Simulation summary

Q: What does r2SCAN+D3(BJ) give for Bi3SbSe2Te4 (R3m, rhombohedral)?
A: The average volume per atom is 32 Å3/atom.

Task: estimate the hybrid DFT (HSE06) result for Pt2CoAl3 (P4/mmm, tetragonal) (+0.75% uniaxial strain parallel to [110]).
Answer: average volume per atom 13 Å3/atom

Q: What does PET-OMat-S (machine-learned potential) give for RhPt (R-3m)?
A: The average volume per atom is 15 Å3/atom.

Q: What does BEEF-vdW give for ordered Rb0.8K0.2H (R-3m, rhombohedral)?
A: The average volume per atom is 28 Å3/atom.

Task: estimate the rev-vdW-DF2 result for CdZn5STe3Se2 (Cm, monoclinic).
Answer: average volume per atom 27 Å3/atom

Q: What does optPBE-vdW give for ordered AlP0.5Sb0.5 (P-4m2, tetragonal) (+2% biaxial strain parallel to (110))?
A: The average volume per atom is 26 Å3/atom.

Q: What does DFT (PBEsol) give for ordered CdS0.25Se0.75 (Pmmm, orthorhombic)?
A: The average volume per atom is 22 Å3/atom.

Task: estimate the MACE-MPA-0 (machine-learned potential) result for SiGe2 (Imm2, orthorhombic).
Answer: average volume per atom 22 Å3/atom

Q: What does DFT (PBEsol) give for Cu2ZnSiS2Te2 (Fmm2)?
A: The average volume per atom is 22 Å3/atom.

Task: estimate the r2SCAN+D4+SOC result for KMg2Cd2P3 (R-3m, rhombohedral).
Answer: average volume per atom 23 Å3/atom

Q: What does DFT (r2SCAN) give for CsBaF3 (R3c, rhombohedral)?
A: The average volume per atom is 25 Å3/atom.

Task: estimate the DFT (PBEsol) result for MnFePd (I4mm, tetragonal) (remark: not the ground state).
Answer: average volume per atom 13 Å3/atom

Q: What does vdW-DF-C09 give for YNiAuZn (R3m, rhombohedral)?
A: The average volume per atom is 18 Å3/atom.

Task: estimate the DFT (r2SCAN) result for Mg2PdAuAl (C2/c, monoclinic).
Answer: average volume per atom 18 Å3/atom

Task: estimate the DFT (PBEsol) result for Na2InGaS4 (I-4, tetragonal).
Answer: average volume per atom 24 Å3/atom

Q: What does DFT (r2SCAN) give for K2Li2SeTe (P4mm) (-2.4% uniaxial strain along [110])?
A: The average volume per atom is 27 Å3/atom.

Q: What does DFT (PBEsol) give for ScCdNi4 (F-43m, cubic) (+1% uniaxial strain parallel to [001])?
A: The average volume per atom is 13 Å3/atom.

Q: What does CHGNet 0.3.0+D3(BJ) (machine-learned potential) give for Na2AuCoO4 (Cm, monoclinic) (-0.75% biaxial strain parallel to (100)) (remark: doubtful: it relaxed to a cell whose proportions differ from the given one's by over 8%)?
A: The average volume per atom is 13 Å3/atom.

Task: estimate the WC result for Cs2PtF4Cl2 (I4/mmm) (-2% uniaxial strain along [001]).
Answer: average volume per atom 21 Å3/atom

Task: estimate the PET-MAD-S 1.6 (machine-learned potential) result for BaScCuSe3 (Cmcm, orthorhombic).
Answer: average volume per atom 24 Å3/atom

Task: estimate the AM05 result for CaAu3B (P4mm, tetragonal).
Answer: average volume per atom 17 Å3/atom

Task: estimate the optB88-vdW result for silver bismuthate (AgBiO3) (C2/m, monoclinic).
Answer: average volume per atom 16 Å3/atom
Experiment gives AgBiO3 (R-3) a volume of 14.81 Å³/atom (diffraction).

Q: What does DFT-LDA give for carbon diselenide (CSe2) (C2/c, monoclinic)?
A: The average volume per atom is 26 Å3/atom.

Task: estimate the PET-OMat-S (machine-learned potential) result for Cd3HgTl4Cl4 (I-42m, tetragonal) (+2.4% biaxial strain parallel to (001)).
Answer: average volume per atom 33 Å3/atom